Calculated properties

PBE+U gives monoclinic FeMn₃F₁₀ in P2₁/c a lattice parameter along the a axis of 7.792 Å, a length of lattice vector b of 6.323 Å, a c-axis length of 8.779 Å and an interaxial angle β in the conventional cell of 115.9 degrees.
revPBE predicts that tetragonal Al₂CuNi in P4/mmm ((001) plane strained biaxially by +2%) has a calculated VBM–CBM gap of 0.00 eV.
DFT-PBE predicts that hexagonal FeCuP in P6̄2m has an electronic density of states near the Fermi level (within about 0.2 eV) of 0.514 states/eV per atom, a near-E_F spin polarization of 7.08 % and a highest spin magnetic moment among all atomic sites of 1.931 μ_B.
DFT-PBEsol gives Sr2HgOsO6 in Fm-3m a magnetization M of 0.20 Bohr magnetons per atom.
optB88-vdW gives tetragonal lutetium nickel borocarbide in I4/mmm an electronic density of states near the Fermi level (within about 0.2 eV) of 0.505 states/eV per atom.
GW (G₀W₀@PBE) gives tetragonal Ba₂Na₂H₃F₃ in P4̄m2 a calculated VBM–CBM gap of 5.61 eV.
PET-OMAD-S+D3(BJ) (machine-learned potential) gives defect chalcopyrite zinc gallium telluride a mean atomic volume of 28.0 Å³ per atom.
DFT-PBEsol predicts that Ti4InAlC2 in P-6m2 has a mean atomic volume of 14.2 Å³ per atom.
DFT-PBEsol predicts that rhombohedral Al₂In₂PAs₃ in R3m has a formation energy per atom of -0.31 eV/atom.
PBE+D3(BJ) gives Sn3S2Se4 in C2/m a mean atomic volume of 24.6 Å³ per atom.
DFT-r2SCAN predicts that orthorhombic ordered Mo₀.₅W₀.₅O₃ in Amm2 ((001) plane strained biaxially by +0.8%) (remark: doubtful) has a harmonic mean of the directional hole effective masses of 1.620 mₑ.
DFT-PBEsol predicts that rhombohedral sodium yttrium sulfide in R3̄m has a mean atomic volume of 22.1 Å³ per atom. In the lab, NaYS2 (R-3m) shows a volume of 22.49 Å³/atom (302 K, diffraction).
DFT-PBE predicts that trigonal Zn₂AuFe₃ in P3̄m1 has a calculated VBM–CBM gap of 0.00 eV.
PET-MAD-S 1.6 (machine-learned potential) predicts that cubic SnPdZr in F4̄3m has a B_0 of 122 GPa.
MACE-MPA-0 (machine-learned potential) predicts that Ba2TiO4 in I4/mmm has a B_0 of 107 GPa.
PET-MAD-S 1.6 (machine-learned potential) gives NiTi in P21/m (-1.5% biaxial strain in the (010) plane) (remark: without LO-TO splitting) a highest-frequency Γ mode without LO–TO splitting of 258 cm⁻¹.
DFT (LDA) predicts that SnMo₆S₈ Chevrel phase (under uniaxial strain of +1.6% in the [0001] direction, other dimensions fixed) has a calculated VBM–CBM gap of 0.00 eV. Experimentally, unstrained SnMo6S8 (R-3) has a band gap of 0 eV (a metal, no gap).
DFT-r2SCAN gives CuO in P42/mmc a mean atomic volume of 10.8 Å³ per atom. In experiments on CuO (C2/c), the volume is 9.85 Å³/atom (diffraction).
HSE06@PBE predicts that rutile germanium dioxide (initial structure: rutile) has a calculated VBM–CBM gap of 3.15 eV. When it is measured, the band gap is 4.68 eV (rutile).
DFT-PBE gives monoclinic PbLi₂O₂ in C2/c (remark: doubtful) a harmonic mean of the directional hole effective masses of 1.529 mₑ.
DFT-PBEsol gives orthorhombic PdPtFe₂ in Pmm2 (NSP calculation) an electronic density of states near the Fermi level (within about 0.4 eV) of 1.917 states/eV per atom and an energy difference E − E(FM start) of 508.9 meV per Fe atom.
PBE0@PBE gives tetragonal ordered ZnS₀.₅Se₀.₅ in P4̄m2 a calculated minimum direct band gap of 3.462 eV.
PET-OMat-S (machine-learned potential) predicts that orthorhombic Ga₆P₅As in C222 (remark: without LO-TO splitting) has a highest-frequency Γ mode without LO–TO splitting of 362 cm⁻¹.
DFT-PBEsol gives tetragonal Pd₆PtFe in P4/mmm an electronic density of states near the Fermi level (within about 0.2 eV) of 1.169 states/eV per atom, a near-E_F spin polarization of -21.30 % and a highest spin magnetic moment among all atomic sites of 3.213 μ_B.
DFT-r2SCAN gives 33R-silicon carbide (-3% [112̄0] uniaxial strain) a harmonic mean of the directional hole effective masses of 0.651 mₑ, a strain energy of 15.44 meV/atom and an applied uniaxial stress (σ > 0 for tension) of -16.23 GPa. As measured, unstrained SiC (α, hexagonal, P63mc) has a hole mass of 1 m_e.
PET-OMat-S (machine-learned potential) gives trigonal NbTa₂N₃ in P3m1 (remark: without LO-TO splitting) a highest-frequency Γ mode without LO–TO splitting of 666 cm⁻¹.
DFT (LDA) gives an isolated sheet of ZrTiSe₂Te₂ (at the lattice parameters of HfZrSe₂Te₂) (remark: doubtful) a work function φ of 5.13 eV.
DFT-r2SCAN gives Cd5ZnS3Se3 in P3m1 a Θ_D (elastic) of 209.6 K.
DFT-PBE predicts that cubic KCsTeCl₆ in F4̄3m has a lattice parameter along the a axis of 10.56 Å, a density of 2.888 g/cc, a nearest-neighbor distance averaged over all atoms of 2.822 Å, a distance from chlorine to the closest atom in its first coordination shell of 2.562 Å and a maximum distance from Cl to its first-shell neighbors of 2.562 Å.
DFT-HSE06 predicts that orthorhombic Al₈AsPSb₆ in Amm2 (sheared by +1.8% between the [001] and [100] axes) has a calculated minimum direct band gap of 1.409 eV.
SevenNet-0 (machine-learned potential) predicts that cubic zinc oxide in F4̄3m has a mean atomic volume of 12.4 Å³ per atom. In the lab, ZnO (P63mc) shows a volume of 11.90 Å³/atom (293 K, diffraction).
WC predicts that tetragonal ordered Si₀.₅Sn₀.₅O₂ in P4̄m2 has a formation energy per atom of -1.79 eV/atom.